LAK predicts that CsCl-type nickel monoaluminide has a mean density of states in a window of roughly ±0.2 eV centred on EF of 0.432 states/eV per atom and a Fermi velocity averaged over the Fermi surface of 6.717 10⁵ m/s.

LDA gives rhombohedral AsHgInSe (space group #160) a volume per atom of 27.6 A^3/atom.

Experimentally, Ga2AlN3 (alloy, P63mc) has a band gap of 4.09 eV (film, photoluminescence peak). M06 predicts that Ga2AlN3 (space group Imm2) (+1% biaxial strain in the (001) plane) has a theoretical minimum vertical band gap of 4.369 eV.

PBEsol predicts that Y4HfRu (space group P4/mmm) has a formation energy from the elements of -0.07 eV atom⁻¹.

PBE0 predicts that tetragonal BCaLiN2 (space group #119) has a theoretical E_gap of 4.25 eV.

HSE06 predicts that tetragonal ordered Sc0.5Ga0.25Al0.25N (space group #123) ((001) in-plane biaxial strain of +2.4%) has an a-axis lattice constant of 3.142 Å, a unit cell dimension c of 8.565 Å, a density of 4.766 g/cm^3, a nearest-neighbor distance averaged over all atoms of 2.118 Å, a minimum first-shell distance around N of 2.075 Å and a longest N bond length in the first coordination shell of 2.222 Å.

r2SCAN+D3(BJ) predicts that Sr4OSe3 (space group Pmmm) (remark: doubtful) has a me* of 0.46 m0.

r2SCAN predicts that tetragonal LaAsO4 (lanthanum arsenate) (space group #141) has a density of 5.125 g/cm^3, a nearest-neighbor distance averaged over all atoms of 1.825 Å, an a-axis lattice constant of 7.398 Å, a unit cell dimension c of 6.578 Å and a mean interatomic distance between arsenic and its 4 nearest neighbouring atoms of 1.700 Å.

r2SCAN predicts that tetragonal ordered In0.25Al0.75Sb (space group #121) ((100) in-plane biaxial strain of -1%) has a theoretical E_gap of 1.29 eV.

LDA gives tetragonal ordered Ga0.4Al0.6Bi (space group #119) (remark: without LO-TO splitting) a maximum zone-center phonon frequency (no LO-TO splitting) of 319 cm⁻¹.

PBEsol gives ZrNbRuC (space group P-6m2) (remark: without LO-TO splitting) a maximum zone-center phonon frequency (no LO-TO splitting) of 597 cm⁻¹.

DD-RSH-CAM gives triclinic AsFO (space group #2) (P = 8 GPa) a theoretical minimum vertical band gap of 6.327 eV.